In₃Sc₄N₇ (R3), point defect C_{N} (site 2 of 3), 1 out of 14 | TPSS (remark: doubtful: it includes the strain energy of another functional's geometry) | substitution energy E_sub: 3.39 eV
Sc2Pt2Ga (Immm), (100) surface, 6.3 Å film | DFT-HSE06 (remark: doubtful: it includes the strain energy of another functional's geometry) | specific surface energy: 1.67 J m-2
Al₄Mn (I4/m), (110) slab, 13.2 Å thick | DFT-PBEsol | workfunction: 4.21 eV
Al₂Ga₅P₇ (Cm) | DFT-r2SCAN | lattice constant a: 16.83 Å | lattice constant b: 3.862 Å | lattice constant c: 9.455 Å
BiBaLi (P4/nmm), neutral point defect V_{Li}, supercell size: 24 atoms | DFT-r2SCAN | average outward displacement of the defect's nearest neighbors: 0.047 Å | maximum host-atom displacement: 0.182 Å
Cd6SSe5 (Cmmm), (100) surface, 8.4 Å film | DFT-HSE06 (remark: doubtful) | calculated band gap: 0.22 eV
Th₂N₂Se (P-3m1) | DFT-HSE06 | calculated max. energy gap near EF: 2.386 eV | calculated energy separation between the highest filled and lowest empty states: 2.386 eV
Ti₂HfMgC (P4/mmm) | DFT-r2SCAN | lattice constant a: 4.279 Å | lattice constant c: 4.473 Å
WIr5Al4 (P4/mmm), (110) surface, 4.1 Å film | DFT-HSE06 (remark: doubtful: it includes the strain energy of another functional's geometry) | specific surface energy: 2.73 J m-2
ZnHg₂SeTe₂ (Cm), (010) slab, 6.6 Å thick | HSE03 | calculated band gap: 1.60 eV
PtLaAs (P6₃/mmc), neutral point defect Bᵢ, 24-atom supercell, referenced to the pure elements | MACE-MPA-0 (machine-learned potential) | formation enthalpy: 1.74 eV
BaCs₂I₄ (C2/m), (010) slab, 10.1 Å thick | DFT-HSE06 | conduction band minimum below the vacuum level: 1.98 eV
Cd₂EuSb₂ (P-3m1) | DFT-r2SCAN | magnetic moment per atom: 1.40 μ_B/atom [lab value: saturation moment per atom 1.39 μB (trigonal layered, CaAl2Si2 type, single crystal, 1.8 K, SQUID magnetization)]
Cr₄InAuS₈ (F-43m) | MS0 | maximum atom-resolved spin moment: 2.956 Bohr magnetons
HfSrB₂C₂ (P-3m1), neutral point defect V_{Sr}, supercell size: 24 atoms | DFT-PBEsol | D(E) averaged from about 0.4 eV below to about 0.4 eV above EF: 0.232 states/eV per atom
Cd2HgS3 (P3m1), (11-20) surface, 4.1 Å film | DFT-PBEsol | calculated smallest valence-to-conduction band gap at the same k-point: 1.754 eV
Sr2Ni4Ga3Sn (C222), Al substituting for Ga (4-fold site), 1 in 9 | DFT (LDA) | D(E) averaged from about 0.4 eV below to about 0.4 eV above EF: 0.592 states/eV per atom
Hf2Te3 (R-3), neutral Hf vacancy (7-fold site), 30-atom cell | DFT-HSE06 | D(E) averaged from about 0.4 eV below to about 0.4 eV above EF: 0.307 states/eV per atom
rock-salt ScAs (Fm-3m), (001) surface, 13.5 Å film | DFT-r2SCAN | D(E) averaged from about 0.2 eV below to about 0.2 eV above EF: 0.088 states/eV per atom
Ga₄InAsSb₄ (Imm2) | DFT-PBEsol | formation energy per atom: -0.13 eV per atom
In₃PdMg₁₂ (P4/mmm) | DFT-r2SCAN | lattice constant a: 4.398 Å | lattice constant c: 17.43 Å
Al₂Ga₃PSb₄ (R3m) | DFT-r2SCAN | D(E) averaged from about 0.2 eV below to about 0.2 eV above EF: 0.033 states/eV per atom
V₂MnS₆ (C2/m) | optPBE-vdW (remark: doubtful) | D(E) averaged from about 0.2 eV below to about 0.2 eV above EF: 0.399 states/eV per atom | spin polarization near EF: -41.96 % | maximum atom-resolved spin moment: 1.802 Bohr magnetons
GdCuO2 (R-3m), (11-20) surface, 7.2 Å film | DFT-HSE06 | calculated band gap: 3.28 eV
Sn₅Cu₄Au₂Pd (P3m1) | r2SCAN+SOC | D(E) averaged from about 0.4 eV below to about 0.4 eV above EF: 0.396 states/eV per atom
MoTi₃C₃ (Cmcm), (001) slab, 6.4 Å thick | DFT-PBEsol | D(E) averaged from about 0.2 eV below to about 0.2 eV above EF: 0.385 states/eV per atom
Cu₂Ca₃O₅ (Immm) | DFT-r2SCAN | lattice constant a: 3.215 Å | lattice constant b: 3.800 Å | lattice constant c: 19.79 Å | theoretical density: 4.497 g/cm^3 | mean nearest-neighbour distance: 2.051 Å | shortest nearest-neighbor distance: 1.900 Å
Mo₅W₂Nb (I4/mmm) | DFT-HSE06 | calculated band gap: 0.00 eV
ZnSrF₄ (I4₁/a), (001) slab, 5.8 Å thick | DFT (LDA) | conduction band minimum below the vacuum level: 3.41 eV
ZrSn₂F₈ (C2/m), point defect Au_{Sn}, 1 out of 6 | BEEF-vdW (remark: doubtful: it includes the strain energy of another functional's geometry) | substitution energy E_sub: 5.05 eV
Pb2SSe (Pm), Cl substituting for S (site 2 of 3), 1 in 6 | DFT-PBEsol | lattice constant a: 6.037 Å | lattice constant b: 6.019 Å | lattice constant c: 9.463 Å | doped-site bond distance d_avg, averaged over the 6 nearest neighbours: 3.139 Å | relative change in mean atomic volume: 1.044 %
Ga₂Mg₆N (Fm-3m), (111) slab, 19.8 Å thick | DFT-PBEsol | D(E) averaged from about 0.2 eV below to about 0.2 eV above EF: 0.401 states/eV per atom